Formula & Space group & Case & Functional & Remark & Result & experimental value \\
\hline
orthorhombic BaAg$_{2}$SiSe$_{2}$Te$_{2}$(110) surface & Fmm2, no. 42 & 10.9 Å thick film & PBEsol & - & electron affinity 3.9 eV & - \\
pyrite-type RhO$_{2}$(110) surface & - & 6.8 Å thick film & r2SCAN & - & ⟨d$_{NN}$⟩ 1.913 Å; separation of the film's two opposite outermost atomic planes 6.502 Å; smallest interatomic separation 1.876 Å & - \\
Si4CGe3 & P3m1 & (11-20) surface, 3.7 Å film & vdW-DF2 & doubtful: it includes the strain energy of another functional's geometry & specific surface energy 0.4 J/m^2 & - \\
HfPdCu & I4mm & (110) surface, 14.3 Å film & HISS & doubtful & density of electronic states g(E) within roughly 0.2 eV on either side of the Fermi level 0.340 states/eV per atom & - \\
trigonal TaSnS$_{2}$Se$_{2}$ & P$\bar{3}$m1, no. 164 & bromine-on-sulfur substitution, 1 out of 8 & OFR2 & - & density of electronic states g(E) within roughly 0.4 eV on either side of the Fermi level 0.421 states/eV per atom & - \\
orthorhombic Cu$_{2}$GeSe$_{3}$ & - & platinum-on-germanium substitution, 1 out of 5 & r2SCAN & - & density of electronic states g(E) within roughly 0.4 eV on either side of the Fermi level 0.279 states/eV per atom & - \\
rhombohedral BiInF$_{6}$ & R$\bar{3}$, no. 148 & - & PBEsol & without LO-TO splitting & highest Γ-point phonon frequency 552 cm-1 & - \\
NiSi & - & (001)-oriented film, with a thickness of about 11 Å & LDA & - & density of electronic states g(E) within roughly 0.2 eV on either side of the Fermi level 0.369 states/eV per atom & - \\
monoclinic La$_{2}$ZnSi(010) surface & P2$_{1}$/m, no. 11 & 10.3 Å thick film & HSE06 & doubtful: it includes the strain energy of another functional's geometry & specific surface energy 1.0 J/m^2 & - \\
trigonal In$_{4}$P$_{2}$AsSb(11$\bar{2}$0) surface & P3m1, no. 156 & 6.4 Å thick film & HISS & doubtful: it includes the strain energy of another functional's geometry & specific surface energy 0.6 J/m^2 & - \\
monoclinic LaNiAl & P2$_{1}$/c, no. 14 & cadmium-on-aluminum substitution, 1 out of 8 & LDA & - & density of electronic states g(E) within roughly 0.4 eV on either side of the Fermi level 0.634 states/eV per atom & - \\
CrB-type NbB & - & - & LDA & - & calculated band gap 0.0 eV & band gap = 0 eV (B_f, a metal, no gap) \\
orthorhombic FeAsO$_{4}$ & Pmn2$_{1}$, no. 31 & - & PBEsol & not the ground state & largest on-site spin moment 3.994 Bohr magnetons & FeAsO4 (P21/c): ordered moment = 4.01 μB (for Fe, 4.2 K, time-of-flight neutron powder diffraction) \\
tetragonal CaRhN & P4/mmm, no. 123 & carbon-on-nitrogen substitution, 1 out of 8 & r2SCAN & - & unit-cell edge length a 3.588 Å; cell parameter along the c axis 3.762 Å; average nearest-neighbor distance at the 2-coordinate dopant site 1.819 Å; atomic volume change ΔΩ/Ω$_{0}$ 0.411 % & - \\
cubic TbPo & Fm$\bar{3}$m, no. 225 & - & LDA & - & net magnetization 3.3 μB/atom & - \\
monoclinic Sc$_{2}$V$_{3}$O$_{8}$ & C2/m, no. 12 & - & vdW-DF & - & net magnetization 0.4 μB/atom & - \\
hexagonal CaCo$_{6}$As$_{4}$ & P$\bar{6}$m2, no. 187 & palladium-on-cobalt substitution (11-fold site), 1 out of 18 & MACE-MPA-0 (machine-learned potential) & - & substitution energy 0.1 eV & - \\
tetragonal ordered Ta$_{0.2}$Nb$_{0.8}$Mn(101) surface & P4/mmm, no. 123 & 11.9 Å thick film & r2SCAN & doubtful: a missing or small moment may come from starting with too little spin, or none & specific surface energy 3.5 J/m^2 & - \\
Ta4V3C7 & R-3m & Mn substituting for V (site 2 of 2), 11.1% Mn & PBEsol & - & density of electronic states g(E) within roughly 0.4 eV on either side of the Fermi level 0.448 states/eV per atom; spin polarization near the Fermi level 0.78 %; total spin moment per cell 2.064 Bohr magnetons; largest on-site spin moment 1.855 Bohr magnetons & - \\
monoclinic MgMoO$_{4}$ & C2/c, no. 15 & - & r²SCAN+D3(BJ)-ATM & doubtful & directional harmonic mean hole mass ⟨1/m$_{h}$*⟩⁻¹ 1.452 m₀ & - \\
tetragonal Ca$_{4}$GaP & P4/mmm, no. 123 & - & LDA & - & C$_{33}$ 83.77 GPa; C$_{44}$ 15.56 GPa; VRH Poisson's ratio 0.275 & - \\
YLi₂RbCl₆ & R3̄ & - & MACE-MPA-0 (machine-learned potential) & - & compression modulus 13 GPa & - \\
cubic IrRhIn$_{2}$(110) surface & Fm$\bar{3}$m, no. 225 & 4.5 Å thick film & HSE06 & doubtful: it includes the strain energy of another functional's geometry & specific surface energy 1.4 J/m^2 & - \\
hexagonal VPd$_{3}$(0001) surface & P6$_{3}$/mmc, no. 194 & 8.8 Å thick film & WC & - & density of electronic states g(E) within roughly 0.2 eV on either side of the Fermi level 0.847 states/eV per atom; spin polarization near the Fermi level 58.98 %; largest on-site spin moment 1.508 Bohr magnetons & - \\